zinc-blende Si0.5Ge0.5 by DFT-PBE => volume 22 Å³ per atom
Bi2FeAlO6 (space group R3), biaxially strained by +1% in the (0001) plane by PBEsol0 (remark: not the ground state) => computed band gap 3.9 eV
Fe2RhPd3Ni2 (space group Pmmm) by MACE-MPA-0 (machine-learned potential) => lowest optical phonon at the zone centre (negative if imaginary) 109.1 cm⁻¹
alpha-quartz SiO2, biaxially strained by -1.5% in the (0001) plane by DFT-HSE06 => computed smallest direct gap 7.785 eV [lab value: unstrained SiO2 (P42/mnm): optical gap 8.75 eV (single crystal, 290 K, optical absorption threshold)]
CuCdZn2O4 (space group Pm) by optB88-vdW => density of states within about 0.2 eV of the Fermi level 0.227 states/eV per atom, spin polarisation near the Fermi level -91.07 %, largest spin moment on one atom 0.556 μB
TaNbMo2S8 (space group Pm), -3.6% [010] uniaxial strain by r2SCAN+D3(BJ) => longest distance from Ta to its first shell of neighbours 2.467 Å, mean transverse strain 0.634 %
InAlPAs (space group Pmm2), -1.5% biaxial strain in the (001) plane by DFT-PBEsol (remark: doubtful) => static dielectric constant 13
YLiOS (space group P3m1) by MACE-MPA-0 (machine-learned potential) (remark: without LO-TO splitting) => highest zone-center phonon frequency 470 cm⁻¹
CoNiAl (space group Cm), +2% biaxial (001) strain at constant perpendicular cell length by PET-OMat-S (machine-learned potential) => energy relative to the unstrained cell 10.41 meV/atom, mean in-plane stress, positive in tension 6.818 GPa
YPdSn (space group F-43m) by DFT-r2SCAN => volume 24 Å³ per atom
YPbPS (space group P4/mmm), +2.4% biaxial (001) strain at constant perpendicular cell length by DFT-PBE (remark: without LO-TO splitting) => highest zone-center phonon frequency 196 cm⁻¹
Ag2CuIn (space group Pmm2) by SevenNet-l3i5 (machine-learned potential) => bulk modulus 94 GPa
ordered Cd0.5Zn0.5Br2, freestanding sheet by DFT-HSE06 => computed band gap 4.5 eV
K2CuBiF6 (space group P4/mmm) by PET-MAD-S 1.6 (machine-learned potential) => formation energy -2.4 eV per atom
TiVHg (space group I4mm), in the ScVHg lattice by DFT-PBE (remark: doubtful: the cells may be in different spin or electronic states, so their differences needn't come from the stated change) => density of states within about 0.2 eV of the Fermi level 1.370 states/eV per atom, mean Fermi velocity 1.943 10⁵ m/s
InGa5Sc2N8 (space group P-42m) by DFT-PBEsol (remark: without LO-TO splitting) => highest zone-center phonon frequency 692 cm⁻¹